Calculated properties

HSE06@PBE predicts that a free-standing 2D crystal of γ-gallium(II) selenide (2-layer-thick film) has a calculated smallest valence-to-conduction band gap at the same k-point of 2.267 eV. When GaSe (R3m) is measured, the band gap is 2.3 eV (film, doped, 3 layers, 77 K, Scanning tunnelling spectroscopy). PBE gives the (11-20) trigonal CdHgBeTe3 surface (space group P3m1, trigonal) (slab thickness = 6.7 Å) a calculated smallest valence-to-conduction band gap at the same k-point of 1.331 eV. HSE06@PBE gives the (010) surface of Ga2AlAs3 (space group Imm2) (12.2 Å film) a calculated smallest valence-to-conduction band gap at the same k-point of 1.835 eV. HSE06@PBE gives the (11-20) trigonal magnesium phosphide surface (space group P-3m1, trigonal) (slab thickness = 8.3 Å) a calculated smallest valence-to-conduction band gap at the same k-point of 1.618 eV. Measurements on bulk Mg3P2 (Ia-3) find a band gap of 1.6 eV (approximate value). HSE06 gives the (110) NaCl-type barium sulphide surface (slab thickness = 11.4 Å) a calculated smallest valence-to-conduction band gap at the same k-point of 2.550 eV. Experiment gives bulk BaS (NaCl type, Fm-3m) a smallest direct gap of 3.94 eV (single crystal, 2 K, direct gap at X point). HSE06 gives ZrTiN2I2 (space group Pmm2) a calculated smallest valence-to-conduction band gap at the same k-point of 1.260 eV. PBEsol predicts that the (100) surface of CaSrO4 (space group I422) (7.3 Å film) has a calculated smallest valence-to-conduction band gap at the same k-point of 2.428 eV. r2SCAN predicts that a free-standing 2D crystal of 3R-MoSSe (space group R3m, rhombohedral) (2-layer-thick film) has a calculated smallest valence-to-conduction band gap at the same k-point of 1.065 eV.